GGA-PBE run on TiGeSi (C2/c), uniaxially strained by +0.5% along [100] finished: lattice constant a = 4.958 angstrom, unit-cell parameter b = 8.464 angstrom, c-axis lattice parameter = 4.998 angstrom, density ρ = 5.410 g cm⁻³, average nearest-neighbor distance ⟨d_NN⟩ = 2.590 angstrom, minimum first-shell distance around Si = 2.581 angstrom
GGA-PBEsol run on rock-salt InP (Fm-3m) finished: average volume per atom = 20 A^3/atom [measured: InP (F-43m): volume 25.41 Å³/atom (diffraction)]
PBE+D3(BJ) run on ZnSn3O4 (I4mm), +1% uniaxial strain along [001] finished: lattice constant a = 5.439 angstrom, c-axis lattice parameter = 9.305 angstrom, density ρ = 5.859 g cm⁻³, average nearest-neighbor distance ⟨d_NN⟩ = 2.101 angstrom, minimum first-shell distance around Zn = 2.021 angstrom, maximum distance from Zn to its first-shell neighbors = 2.021 angstrom
PW91 run on ErTlSe2 (R-3m) finished: density of states within about 0.2 eV of the Fermi energy = 3.901 states/eV per atom, ⟨v_F⟩ = 0.428 10⁵ m/s, spin polarization near the Fermi level = -96.41 %, maximum spin magnetic moment on a single atom = 2.614 μB
GGA-PBEsol run on SnMgTe2 (R-3m) finished: E_form = -0.5 eV/atom
PBE+D3 run on ordered In0.5Ga0.5P (P3m1), P3m1-ordered, unlike-pair fraction 25% finished: calculated bandgap energy = 0.8 eV [measured: In0.5Ga0.5P (alloy, F-43m): band gap 1.9 eV (295 K)]
SevenNet-0 (machine-learned potential) run on GeO, sheet (remark: without LO-TO splitting) finished: highest optical phonon frequency at Γ = 441 cm^-1
GGA-PBE run on Lu4AlNbO10 (Cc), biaxially strained by -3.6% in the (100) plane, cell otherwise fixed finished: average nearest-neighbor distance ⟨d_NN⟩ = 1.941 angstrom, minimum first-shell distance around Nb = 1.837 angstrom, maximum distance from Nb to its first-shell neighbors = 1.917 angstrom
PBE+U run on V8TlO13 (P1) finished: average volume per atom = 12 A^3/atom
DFT-LDA run on L10 PtZn (P4/mmm), +2% biaxial strain in the (001) plane, other dimensions held (remark: doubtful) finished: average in-plane stress (tensile positive) = 8.943 GPa
PBE+D3(BJ) run on rock-salt AgI finished: average volume per atom = 27 A^3/atom [measured: AgI (P6mm): volume 34.45 Å³/atom (diffraction)]
GW (G0W0@PBE) run on rock-salt PbS, uniaxially strained by +1.2% along [111] finished: calculated min. direct gap = 0.825 eV [measured: unstrained PbS (rocksalt, Fm-3m): smallest direct gap 0.41 eV (300 K, direct)]
PBE+U run on Li2Co3VO8 (R-3m) finished: average volume per atom = 9 A^3/atom
r²SCAN run on SrB6 (Pm-3m) (remark: without LO-TO splitting) finished: highest optical phonon frequency at Γ = 1205 cm^-1
GGA-PBEsol run on Na6CS (Pmmm) finished: E_form = 0.1 eV/atom
PET-OMAD-S (machine-learned potential) run on Sn5STe4 (I4/mmm), +0.5% biaxial strain in the (001) plane finished: strain energy per atom = 0.544 meV atom⁻¹, average in-plane stress (tensile positive) = 0.595 GPa
GGA-PBEsol run on FeCo3 (Cmmm), ε_biax = +2.4% in the (001) plane finished: maximum distance from Co to its first-shell neighbors = 2.529 angstrom, out-of-plane strain ε_⊥ for the (001) orientation = -1.568 %
revTPSS run on Ge2Sb2Se5 (Cm) (remark: doubtful: it includes the strain energy of another functional's geometry) finished: E_form = -0.2 eV/atom
GLLB-SC run on SnPtS2Se2, isolated sheet, uniaxial ΔL/L_0 = +1% along the in-plane direction orthogonal to a shortest lattice vector finished: calculated bandgap energy = 1.6 eV
GGA-PBEsol run on HfSn3O8 (I-42m) finished: conduction-band effective mass = 0.22 m_0
GGA-PBE run on ordered Ta0.5Nb0.5C (P-6m2), ε_biax = -1.5% in the (0001) plane finished: out-of-plane strain ε_⊥ for the (0001) orientation = 0.547 %
LAK run on Hf3ZrS3Se5 (P3m1) finished: calculated bandgap energy = 0.6 eV
DFT-LDA run on Hf2Ti2S4TeSe3, sheet, +0.75% uniaxial strain along a shortest lattice vector (remark: doubtful) finished: ionization energy = 5.6 eV
revPBE run on InGa3N4 (P3m1) finished: calculated bandgap energy = 0.8 eV [measured: InGa3N4 (alloy, P63mc): band gap 2.55 eV (film, 105 nm, 295 K, optical transmission)]